formula & symmetry & case & measured & functional & volume [Å³ per atom] \\
\hline
fcc Au & - & - & volume = 16.96 Å³/atom (diffraction) & PBE & 18.2 \\
BaPbN$_2$C$_2$S$_2$Cl$_2$ & Pm, No. 6 & - & - & WC & 21.3 \\
HfZrGe$_2$O$_8$ & I$\bar{4}$, No. 82 & - & - & PBEsol & 10.3 \\
HfNb$_2$N$_3$ & P2/m, No. 10 & pressurized to 5 GPa & - & r2SCAN & 10.8 \\
TaWAl10 & P312 & +2.4% uniaxial strain along [11-20] & - & r2SCAN & 15.7 \\
WP & P$\bar{6}$m2, No. 187 & -2% axial strain in the [11$\bar{2}$0] direction & unstrained WP (Pnma): volume = 14.39 Å³/atom (diffraction) & SevenNet-l3i5 (machine-learned potential) & 14.3 \\
TiW & Pm$\bar{3}$m, No. 221 & (001) biaxial strain, ε = -0.5% & - & PBEsol & 15.4 \\
Ba2BiTaO6 & Pmm2 & +1.5% biaxial strain in the (100) plane & - & PET-OMAD-S (machine-learned potential) & 17.8 \\
BAl$_2$N$_3$ & P3m1, No. 156 & pressurized to 12 GPa & - & WC & 8.6 \\
Cd$_3$ZnS$_2$Se$_2$ & Pm, No. 6 & (001) biaxial strain, ε = +1.2% & - & SevenNet-0 (machine-learned potential) & 26.8 \\
KBiHf$_2$O$_6$ & Fm$\bar{3}$m, No. 225 & - & - & PET-MAD-S 1.6 (machine-learned potential) & 13.8 \\
Ta$_5$Al$_2$C$_3$ & R$\bar{3}$m, No. 166 & pressurized to 8 GPa & - & SevenNet-l3i5 (machine-learned potential) & 13.3 \\